HSE06 run on MgInCrO4 [P4122] finished: high-frequency relative permittivity = 3.98, refractive index (RI) = 1.99, birefringence = 0.006, sub-bandgap reflectance = 0.110, electronic polarisability = 9.42 Å³ per formula unit
HSE06 run on hexagonal LaBr3 finished: high-frequency relative permittivity = 4.06, refractive index (RI) = 2.01, birefringence = 0.080, sub-bandgap reflectance = 0.113, electronic polarisability = 14.9 Å³ per formula unit; vs expt.: LaBr3 (P63/m): refractive index = 2.1 (Ce-doped)
HSE06 run on Sr2Sb2O7 [#74] finished: high-frequency relative permittivity = 3.53, refractive index (RI) = 1.88, birefringence = 0.015, sub-bandgap reflectance = 0.093, electronic polarisability = 16.4 Å³ per formula unit
HSE06 run on K2RhF6 [#164] finished: high-frequency relative permittivity = 2.35, refractive index (RI) = 1.53, birefringence = 0.030, sub-bandgap reflectance = 0.044, electronic polarisability = 9.66 Å³ per formula unit
HSE06 run on Eu2BN2I [#11] finished: high-frequency relative permittivity = 4.29, refractive index (RI) = 2.07, birefringence = 0.040, sub-bandgap reflectance = 0.122, electronic polarisability = 17.1 Å³ per formula unit
HSE06 run on BaSn2S5 [#56] finished: high-frequency relative permittivity = 5.91, refractive index (RI) = 2.43, birefringence = 0.220, sub-bandgap reflectance = 0.174, electronic polarisability = 30.0 Å³ per formula unit
r²SCAN run on Na3AuO2 [#136] finished: high-frequency relative permittivity = 3.16, ionic dielectric constant = 3.91, refractive index (RI) = 1.78, birefringence = 0.087, sub-bandgap reflectance = 0.078, electronic polarisability = 10.6 Å³ per formula unit
HSE06 run on LiPdAlF6 [#163] finished: high-frequency relative permittivity = 2.34, refractive index (RI) = 1.53, birefringence = 0.010, sub-bandgap reflectance = 0.044, electronic polarisability = 7.22 Å³ per formula unit
r²SCAN+rVV10 and PBEsol+U run on BiMnSe2Br [#62] finished: high-frequency relative permittivity = 10.2, ionic dielectric constant = 16.3, refractive index (RI) = 3.19, birefringence = 0.454, sub-bandgap reflectance = 0.273, electronic polarisability = 22.9 Å³ per formula unit
r²SCAN run on Li3CuO3 [#136] finished: high-frequency relative permittivity = 4.51, ionic dielectric constant = 9.25, refractive index (RI) = 2.12, birefringence = 0.569, sub-bandgap reflectance = 0.129, electronic polarisability = 8.59 Å³ per formula unit
HSE06 run on Ba5In4Te4S7 [Imm2] finished: high-frequency relative permittivity = 5.71, refractive index (RI) = 2.39, birefringence = 0.195, sub-bandgap reflectance = 0.168, electronic polarisability = 92.1 Å³ per formula unit
HSE06 run on Zn4P6N12Se [#217] finished: high-frequency relative permittivity = 4.13, refractive index (RI) = 2.03, birefringence = 0.000, sub-bandgap reflectance = 0.116, electronic polarisability = 33.9 Å³ per formula unit
r²SCAN and r²SCAN+rVV10 run on chalcopyrite CuAlTe2 finished: high-frequency relative permittivity = 8.59, ionic dielectric constant = 1.49, refractive index (RI) = 2.93, birefringence = 0.007, sub-bandgap reflectance = 0.241, electronic polarisability = 18.5 Å³ per formula unit; vs expt.: refractive index = 3.3 (chalcopyrite)
r²SCAN run on GeO2 [#5] finished: high-frequency relative permittivity = 2.61, ionic dielectric constant = 2.30, refractive index (RI) = 1.61, birefringence = 0.008, sub-bandgap reflectance = 0.055, electronic polarisability = 4.04 Å³ per formula unit; vs expt.: GeO2 (P42/mnm): electronic permittivity = 4.4 (along c); GeO2 (hexagonal, P3121): size of the birefringence = 0.04; GeO2 (quartz, P3121): refractive index = 1.735
HSE06 run on K3BP2 [C2/c] finished: high-frequency relative permittivity = 4.03, refractive index (RI) = 2.01, birefringence = 0.475, sub-bandgap reflectance = 0.112, electronic polarisability = 20.4 Å³ per formula unit
r²SCAN run on Li2B2S5 [Cmcm] finished: high-frequency relative permittivity = 3.82, ionic dielectric constant = 2.13, refractive index (RI) = 1.96, birefringence = 0.389, sub-bandgap reflectance = 0.105, electronic polarisability = 20.7 Å³ per formula unit
HSE06 run on La2O2Se [P-3m1] finished: high-frequency relative permittivity = 4.89, refractive index (RI) = 2.21, birefringence = 0.027, sub-bandgap reflectance = 0.142, electronic polarisability = 14.0 Å³ per formula unit
HSE06 run on MnS5F [#1] finished: high-frequency relative permittivity = 12.6, refractive index (RI) = 3.55, birefringence = 3.284, sub-bandgap reflectance = 0.314, electronic polarisability = 27.3 Å³ per formula unit
r²SCAN run on Na8TiAs4 [#227] finished: high-frequency relative permittivity = 5.84, ionic dielectric constant = 4.12, refractive index (RI) = 2.42, birefringence = 0.000, sub-bandgap reflectance = 0.172, electronic polarisability = 47.5 Å³ per formula unit
HSE06 run on Ca4Mg4Fe3H22 [#215] finished: high-frequency relative permittivity = 4.09, refractive index (RI) = 2.02, birefringence = 0.000, sub-bandgap reflectance = 0.114, electronic polarisability = 35.4 Å³ per formula unit
r²SCAN run on SrCuSbOSe2 [#11] finished: high-frequency relative permittivity = 9.48, ionic dielectric constant = 34.0, refractive index (RI) = 3.08, birefringence = 1.072, sub-bandgap reflectance = 0.260, electronic polarisability = 22.5 Å³ per formula unit
r²SCAN and HSE06 run on Sr5V3O13 [P63/m] finished: high-frequency relative permittivity = 3.13, ionic dielectric constant = 6.64, refractive index (RI) = 1.77, birefringence = 0.022, sub-bandgap reflectance = 0.077, electronic polarisability = 32.3 Å³ per formula unit
HSE06 run on Rb2P3 [#69] finished: high-frequency relative permittivity = 4.39, refractive index (RI) = 2.10, birefringence = 0.314, sub-bandgap reflectance = 0.125, electronic polarisability = 19.7 Å³ per formula unit
HSE06 run on Sr2CaO3 [P-3m1] finished: high-frequency relative permittivity = 3.37, refractive index (RI) = 1.84, birefringence = 0.001, sub-bandgap reflectance = 0.087, electronic polarisability = 10.1 Å³ per formula unit